[DFT-PBEsol] Ti2MoGeC2 in P63/mmc, no. 194: Allen–Dynes logarithmic average frequency = 22.9 meV, London magnetic penetration depth of the defect-free crystal = 47 nm, clean-limit coherence length = 111 nm, superconducting gap variation over the Fermi surface = 64 %, electron–phonon coupling constant times mean square phonon energy = 853 meV²
[r²SCAN+rVV10] K2HgSnSe4 in I-42m, no. 121: net magnetization = 0.00 μB per atom
[a calculation of effective masses (r²SCAN on HSE06's structure, without spin-orbit coupling)] Na4CO4 in I-42m: mean hole effective mass mh* = 11.40 m_e, m*_DOS,e = 0.48 m_e, lightest principal electron mass = 0.48 m_e, m*e along the heaviest axis = 0.51 m_e, valence-band DOS effective mass = 16.12 m_e, smallest principal effective mass of holes = 7.27 m_e
[DFT-HSE06] NbO2F in Cc: computed minimum direct band gap = 3.56 eV; vs experiment: NbO2F (alloy, Pm-3m): band gap 3.2 eV